First-principles data

Within hybrid DFT (HSE06), CaInAs in P-62m (constrained to the CaAgAs lattice) is found to have a theoretical energy band gap of 0.0 eV.
elpasolite CLYC in Fm-3m (uniaxial strain ε = -1% along [110]) was studied in hybrid DFT (HSE06), where its theoretical minimum direct band gap equals 6.350 eV. Measurements on unstrained Cs2LiYCl6 (Fm-3m) find a band gap of 7.5 eV (estimate from optical spectroscopy).
chalcopyrite copper aluminum diselenide ((001) in-plane biaxial strain of +1.5%) was studied in DFT (PBEsol), where its lowest ω_opt(Γ) (< 0 if imaginary) equals 60.16 cm⁻¹.
WPt in Pmma ((100) in-plane biaxial strain of -3%) was studied in DFT (r2SCAN), where its near-Fermi-level density of states (DOS, window half-width ≈ 0.2 eV) equals 0.574 states/eV per atom, its ⟨vF⟩ equals 4.534 10⁵ m/s, its strain energy equals 63.69 meV per atom and its mean in-plane stress (negative in compression) equals -23.98 GPa.
Within B3LYP, LaN3O6 in R3m (-2.4% biaxial strain in the (0001) plane) is found to have a theoretical minimum direct band gap of 4.593 eV.
Within SevenNet-l3i5 (machine-learned potential), nickelskutterudite (NiAs3) in Im-3 is found to have a longitudinal acoustic velocity (polycrystalline average) of 4.726 km/s, a transverse acoustic velocity vT in polycrystalline form of 2.316 km/s and a ΘD (elastic) of 293.3 K.
Within DFT-LDA, BaCaF2Cl2 in P4mm (uniaxial strain ε = -1.6% along [001]) is found to have a unit-cell parameter a of 4.063 Å, a cell length c of 6.777 Å, a mass density of 4.249 g cm⁻³, a mean distance to the closest neighbouring atom of 2.581 Å, a minimum distance from F to its nearest neighbors of 2.353 Å and a longest center-to-vertex distance in the F coordination polyhedron of 2.980 Å.
Ge2Ga2Te5 in P-3m1 was studied in DFT-LDA, where its formation enthalpy equals -0.1 eV/atom.
Within DFT (r2SCAN), ordered Mg0.4Zn0.6O in Imm2 ((010) in-plane biaxial strain of +3%) is found to have a strain energy of 15.65 meV per atom and a mean in-plane stress (negative in compression) of 7.131 GPa.
Within PBE+D3(BJ), ordered In0.5Ga0.5Se in P-3m1 ((0001) in-plane biaxial strain of +1.2%) (remark: without LO-TO splitting) is found to have a highest-frequency Γ mode without LO–TO splitting of 259 cm⁻¹.
Within SevenNet-l3i5 (machine-learned potential), Hf2ZrTiO8 in P-42m (-3% biaxial strain in the (001) plane) is found to have a volume of 11 Å³ per atom.
Within SevenNet-0 (machine-learned potential), Pb4C3Ge in P-4m2 ((001) in-plane biaxial strain of -1%) (remark: doubtful: it relaxed to a cell whose proportions differ from the given one's by over 8%) is found to have a strain energy of 0.841 meV per atom and a mean in-plane stress (negative in compression) of -0.601 GPa.